Computed values

| compound | symmetry | case | observed | method | result |
|---|---|---|---|---|---|
| AlB2N3 | P63/mmc | at 3 GPa | - | PBEsol+D3(BJ) | electron band mass 0.52 mₑ |
| monoclinic Ba4FeNiO8 | Pc | biaxial ε_∥ = +0.75%, (001) plane | - | HSEsol | net magnetization 0.43 μB per atom |
| orthorhombic TiSi (titanium monosilicide) | Cmmm | at 5 gigapascals | - | PBEsol | density of states N(E) averaged over approximately E_F ± 0.2 eV 0.509 states/eV per atom |
| monoclinic ZrSiO4 (zirconium orthosilicate) | P21 | - | - | r²SCAN | average distance from the Si site to its 7 nearest neighbors 2.078 Å |
| α-cristobalite silicon dioxide | - | - | volume = 14.11 Å³/atom (10 K, diffraction) | r²SCAN | mean atomic volume 14.3 Å³ per atom |
| CoSb3 | Im-3 | +1.5% uniaxial strain along [111], other dimensions held | - | r²SCAN | elastic strain energy 2.642 meV/atom; tension-positive uniaxial stress 2.459 GPa |
| cubic perovskite barium titanium oxide | - | - | density = 6 g/cm³ (cubic perovskite, approximate), a = 4.009 Å (cubic perovskite, above 125 C) | PBE | density ρ 5.954 g/cm3; mean nearest-neighbour distance 2.177 Å; lattice parameter a 4.022 Å; average distance from the Ti site to its 6 nearest neighbors 2.011 Å |
| tetragonal WNi | P4/mmm | - | - | PBEsol | mean atomic volume 13.0 Å³ per atom |
| rhombohedral ordered Ge2.5Si0.5N4 | R-3m | - | - | vdW-DF-cx | formation energy per atom -0.28 eV atom⁻¹ |
| orthorhombic TaW | Cmmm | uniaxial strain ∥ [010]: +3% | - | EAM (force field) | mean atomic volume 17.0 Å³ per atom |
| SnSi3Ge4 | Pmm2 | +2% biaxial strain in the (001) plane, other dimensions held | - | PBE | softest optical mode frequency at q = 0 (negative if unstable) 60.47 1/cm |
| Co2Ag3Cu | P2/m | at 3 GPa | - | PBEsol | mean atomic volume 13.6 Å³ per atom |
| monoclinic CoNiSi2 | P21 | uniaxial strain ∥ [100]: -1.2% | - | PBEsol | density of states N(E) averaged over approximately E_F ± 0.2 eV 0.399 states/eV per atom; elastic strain energy 1.244 meV/atom; tension-positive uniaxial stress -3.063 GPa |
| tetragonal ordered Al0.5Ga0.5P | P-4m2 | - | - | PBE | mean atomic volume 20.9 Å³ per atom |
| hexagonal Mg2Sm6Fe3Al | P63cm | - | - | PBE | lattice parameter a 8.294 Å; cell length c 9.499 Å |
| Pt5Ni3 | Cmm2 | +1% biaxial strain in the (100) plane | - | MACE-MPA-0 (machine-learned potential) | mean atomic volume 14.3 Å³ per atom |
| LaFeO3 | R-3c | spins alternating (0001) planes | LaFeO3 (Pnma): ordered moment = 3.77 μB (powder, for Fe, time-of-flight neutron diffraction) | PBE | maximum spin magnetic moment on a single atom 3.904 Bohr magnetons |
| orthorhombic Lu2Fe8Si | Amm2 | - | - | PBE | net magnetization 1.38 μB per atom |
| tetragonal Pb2TiSnO6 | P4mm | - | - | PBEsol | direction-averaged hole mass m_h (harmonic mean) 0.656 mₑ |
| cubic FeGa | Pm-3m | - | - | MACE-MPA-0 (machine-learned potential) | formation energy per atom -0.06 eV atom⁻¹ |
| cubic ordered Mo3Al0.5In0.5 | Pm-3 | - | - | PBE | density ρ 9.265 g/cm3; mean nearest-neighbour distance 2.553 Å; lattice parameter a 5.047 Å; average distance from the Mo site to its 14 nearest neighbors 2.933 Å |
| hexagonal W2MoReS8 | P-6m2 | biaxial ε_∥ = -2%, (0001) plane | - | GFN1-xTB (tight binding) | density of states N(E) averaged over approximately E_F ± 0.4 eV 0.304 states/eV per atom |
| monoclinic ordered Mg0.25Cd0.5Hg0.25Te | Pm | shear strain of +3.38% between the [010] and [100] directions | - | HSE06@PBE | computed E_gap 1.32 eV |
| tetragonal ordered Sc0.5Ga0.5N | P4/mmm | - | - | PBEsol | softest optical mode frequency at q = 0 (negative if unstable) 104.4 1/cm |